Computed values

Task: estimate the r2SCAN result for CeNiGa2 (space group Cmmm).
Answer: V/N 18.9 Å³/atom

Q: What does r2SCAN+rVV10 give for Fr2AgCl4 (space group P4/mmm)?
A: The V/N is 39.3 Å³/atom.

Q: What does r2SCAN give for BaAg (space group Pm-3m)?
A: The V/N is 34.0 Å³/atom.
In the lab, BaAg (Pnma) shows a volume of 35.86 Å³/atom (diffraction).

Q: What does r2SCAN+U give for NiAsO2 (space group P1)?
A: The V/N is 13.4 Å³/atom.

Task: estimate the r2SCAN result for HfMoFe4 (space group F-43m).
Answer: V/N 13.8 Å³/atom

Q: What does r2SCAN give for Li6Eu5Sn9 (space group Cmcm)?
A: The V/N is 26.0 Å³/atom.
In the lab, Li6Eu5Sn9 (Cmcm) shows a volume of 26.21 Å³/atom (293 K, diffraction).

Task: estimate the r2SCAN result for Sc4MgIr3 (space group R-3m).
Answer: V/N 17.4 Å³/atom

Task: estimate the r2SCAN result for MgGa4 (space group Imma).
Answer: V/N 18.0 Å³/atom